Calculated properties

1. ZrMo2O8 in C2/c, -2.25% uniaxial strain along [001], other dimensions held: r²SCAN+rVV10 calculated smallest direct gap 3.486 eV
2. γ′-Co3Nb: WC density of states within about 0.2 eV of the Fermi level 0.966 states/eV per atom, mean Fermi velocity 2.678 10⁵ m/s
3. SnAg4Sb in P4/mmm: GGA-PBEsol density of states within about 0.2 eV of the Fermi level 0.332 states/eV per atom
4. V2Ti in I4/mmm: GGA-PBEsol calculated band gap 0.0 eV
5. Ca4La2AlInO2 in I4/mmm: MACE-MPA-0 (machine-learned potential) (remark: doubtful: the cell and its end members may not have kept one structure) energy of mixing from Ca2LaAlO and Ca2LaInO in the P4/mmm structure 1.983 meV/atom
6. Ru2Mo in P-6m2: HSE06 hybrid DFT volume 14 Å³/atom
7. scheelite NbYO4: GGA-PBEsol formation energy -3.3 eV/atom
8. Ba in Im-3m, -3% biaxial strain in the (001) plane: mBEEF volume 66 Å³/atom; vs lab value: unstrained Ba (Im-3m): volume = 62.50 Å³/atom (5 K, diffraction)